Computed values

InAlSe3 (No. 12), at 6 GPa by r²SCAN+D3(BJ) → cell volume per atom 23.1 Å^3/atom
HgMg3S2Te2 (P3m1) by DFT-PBEsol → C13 30.80 GPa, C33 63.70 GPa, C44 11.71 GPa, polycrystalline Poisson's ratio ν (Hill average) 0.357, polycrystalline longitudinal sound velocity 3.754 km/s, vt (polycrystal) 1.770 km/s
Y2ZrAl6 (No. 191) by DFT-PBEsol → C33 128.2 GPa, C44 84.86 GPa, polycrystalline Poisson's ratio ν (Hill average) 0.192, polycrystalline longitudinal sound velocity 6.715 km/s, vt (polycrystal) 4.148 km/s, θD from elastic constants 506.9 K
Cu2Al3 (No. 164) by DFT-r2SCAN → cell volume per atom 14.5 Å^3/atom
SrMg2PtCd (No. 107) by DFT-HSE06 → calculated energy band gap 0.00 eV
HfVPt2 (No. 74) by AM05 → formation energy per atom -0.59 eV per atom
BaAgBr3 (C2/m) by DFT-PBEsol → hole eff. mass (directional harmonic avg.) 0.840 m_e, Voigt–Reuss–Hill shear modulus 8.48 GPa, Young's modulus (Voigt–Reuss–Hill average) 22.64 GPa, frequency of the highest optical mode at Γ in the computed cell 165.2 cm⁻¹, polycrystalline Poisson's ratio ν (Hill average) 0.336, polycrystalline longitudinal sound velocity 2.624 km/s
TiS2 (No. 60) by PET-MAD-S 1.6 (machine-learned potential) → cell volume per atom 18.9 Å^3/atom; vs experiment: TiS2 (C2/m): volume = 39.12 Å³/atom (diffraction)
ScZn3InO6 (No. 160), at 2 GPa by r²SCAN+rVV10 → cell volume per atom 12.1 Å^3/atom
TiNb2Al2 (No. 127) by mBEEF → DOS within ~0.2 eV of EF 0.764 states/eV per atom
Y2Ru2Zn (No. 71) by HSEsol → lowest zone-centre optic mode frequency (negative when imaginary) 111.2 cm⁻¹
Mo2N (No. 166), at 8 GPa by DFT-r2SCAN → cell volume per atom 11.7 Å^3/atom; vs experiment: Mo2N (I41/amd) at ambient pressure: volume = 11.76 Å³/atom (diffraction)
ordered Zr0.25Ti0.75S2 (No. 166) by optB88-vdW → calculated energy band gap 0.00 eV
ordered YIn1.5Ga1.5P4 (No. 156) by DFT-r2SCAN → cell volume per atom 24.9 Å^3/atom
ordered Sc0.25In0.25Al0.5N (No. 115) by LDA (VWN) → calculated energy band gap 1.91 eV
NiCuIn4 (P4/mmm) by HSE12s+SOC → cell volume per atom 20.3 Å^3/atom
Li3GdAs2 (P-3m1) by DFT-PBEsol (remark: without LO-TO splitting) → highest optical phonon frequency at Γ 448 cm⁻¹
ordered Ta5Mo0.5W0.5 (No. 2) by PET-OMat-S (machine-learned potential) → cell volume per atom 17.8 Å^3/atom
HfTeH2 (No. 31) by DFT-HSE06 → K0 91 GPa
Zr2PdNi3Al2 (No. 156) by DFT-HSE06 → formation energy per atom -0.73 eV per atom
WNbMo3 (R3m) by DFT-PBEsol → K0 270 GPa
CaZr2TeO8 (No. 65), -1.5% biaxial strain in the (001) plane by DFT-HSE06 → calculated energy band gap 4.25 eV
Ga4AlP3As2 (R3m), -1.5% biaxial strain in the (10-10) plane by DFT-r2SCAN → lattice parameter c 47.28 angstrom, density ρ 4.376 g/cm^3, average distance from each atom to its closest neighbor 2.358 angstrom, smallest first-neighbour distance of gallium 2.334 angstrom, maximum distance from Ga to its first-shell neighbors 2.423 angstrom, (10-10) out-of-plane strain 0.883 %
Sc2HfN (No. 71), +2.4% biaxial strain in the (001) plane by DFT-PBEsol → lowest zone-centre optic mode frequency (negative when imaginary) 143.9 cm⁻¹